{"compound": "Al₅Ni₃IrRu", "space_group": "P4mm", "system": "+1% biaxial strain in the (001) plane", "method": "DFT (r2SCAN)", "volume [Å3/atom]": 12.5}
{"compound": "AlCu₈", "space_group": "I4/mmm", "method": "WC", "volume [Å3/atom]": 11.6}
{"compound": "He", "space_group": "Im-3m", "method": "PET-OMat-S+D3(BJ) (machine-learned potential)", "volume [Å3/atom]": 11.1}
{"compound": "WRhNi2", "space_group": "P4/mmm", "method": "DFT (r2SCAN)", "volume [Å3/atom]": 12.5}
{"compound": "Pt2Cu3", "space_group": "I4/mmm", "method": "PET-MAD-S 1.6 (machine-learned potential)", "volume [Å3/atom]": 13.1}
{"compound": "SnHf₃", "space_group": "P6₃/mmc", "method": "DFT (r2SCAN)", "volume [Å3/atom]": 21.5}
{"compound": "V₂CuO₆", "space_group": "Amm2", "method": "DFT-PBEsol", "volume [Å3/atom]": 14.4}
{"compound": "NbAlO₄", "space_group": "P2₁2₁2", "system": "+1% biaxial strain in the (100) plane", "method": "optPBE-vdW", "volume [Å3/atom]": 10.6}
{"compound": "Ta₅HfSi₄", "space_group": "P4/m", "method": "DFT (r2SCAN)", "volume [Å3/atom]": 15.9}
{"compound": "NbCoGa", "space_group": "P-62m", "method": "SevenNet-0 (machine-learned potential)", "remark": "doubtful: it relaxed to a cell whose proportions differ from the given one's by over 8%", "volume [Å3/atom]": 14.2}
{"compound": "TiO₂", "space_group": "Pnma", "lab value": "TiO2 (P42/mnm): volume = 10.41 Å³/atom (diffraction)", "method": "revTPSS", "volume [Å3/atom]": 17.1}
{"compound": "Co5Cu4", "space_group": "I4/mmm", "method": "DFT-PBEsol", "volume [Å3/atom]": 10.8}
{"compound": "Al₃CuPtCo", "space_group": "Cmmm", "method": "DFT-PBEsol", "volume [Å3/atom]": 12.8}
{"compound": "Nb₄Hf₃N₇", "space_group": "C2/m", "method": "SOGGA", "volume [Å3/atom]": 10.8}
{"compound": "TlHgAsSe", "space_group": "R3m", "method": "DFT (r2SCAN)", "volume [Å3/atom]": 30.3}
{"compound": "TaSe₂", "space_group": "R3̄m", "system": "+2.4% uniaxial strain along [1-100]", "lab value": "unstrained TaSe2 (P63/mmc): volume = 21.58 Å³/atom (diffraction)", "method": "r2SCAN+D3(BJ)", "volume [Å3/atom]": 22.8}
{"compound": "C2H16Ga9N", "space_group": "P21", "method": "PET-OMat-S+D3(BJ) (machine-learned potential)", "volume [Å3/atom]": 14.0}
{"compound": "Rh2Pd2SbAs", "space_group": "P4mm", "system": "+1% uniaxial strain along [110]", "method": "MACE-MPA-0 (machine-learned potential)", "volume [Å3/atom]": 17.1}
{"compound": "Ni₄MnSc", "space_group": "F4̄3m", "method": "DFT (r2SCAN)", "volume [Å3/atom]": 12.7}
{"compound": "Sc2InGaN4", "space_group": "Ima2", "method": "DFT-PBEsol", "volume [Å3/atom]": 13.8}
{"compound": "SbSeCl", "space_group": "P63mc", "method": "HSE06+D3", "volume [Å3/atom]": 28.6}
{"compound": "ordered ZnS₀.₆₂₅Se₀.₂₅Te₀.₁₂₅", "space_group": "P3m1", "system": "+1.5% biaxial strain in the (0001) plane", "method": "PET-OMAD-S (machine-learned potential)", "volume [Å3/atom]": 21.4}
{"compound": "Ni₆TaSi", "space_group": "P4/mmm", "method": "DFT-PBEsol", "volume [Å3/atom]": 11.2}
{"compound": "Ir₂YSi₂", "space_group": "P4/nmm", "system": "+1.2% uniaxial strain along [001]", "lab value": "unstrained Ir2YSi2 (P4/nmm): volume = 16.12 Å³/atom (293 K, diffraction)", "method": "DFT (r2SCAN)", "volume [Å3/atom]": 16.7}
{"compound": "ordered Cd₀.₆Zn₀.₄S₀.₂Se₀.₈", "space_group": "R3m", "method": "Stillinger-Weber (force field)", "volume [Å3/atom]": 25.0}
{"compound": "Cd₂Pb₃Se₅", "space_group": "R3̄m", "system": "+2% uniaxial strain along [11-20]", "method": "SevenNet-0 (machine-learned potential)", "volume [Å3/atom]": 27.5}
{"compound": "Pb4SSe2Te", "space_group": "C2/m", "method": "DFT (r2SCAN)", "volume [Å3/atom]": 30.0}
{"compound": "LaCoGeN", "space_group": "P4/nmm", "method": "N12", "volume [Å3/atom]": 15.4}
{"compound": "NiPtCo", "space_group": "P3m1", "system": "+3% biaxial strain in the (11-20) plane", "method": "DFT-PBEsol", "volume [Å3/atom]": 12.8}
{"compound": "Mn4Fe4Co", "space_group": "I4/mmm", "method": "MACE-MPA-0 (machine-learned potential)", "volume [Å3/atom]": 11.6}
{"compound": "Hf4PdPtNi2Si4", "space_group": "Pm", "method": "DFT-PBEsol", "volume [Å3/atom]": 17.0}
{"compound": "FeCo3Cd4", "space_group": "P4/mmm", "method": "DFT-PBEsol", "volume [Å3/atom]": 14.8}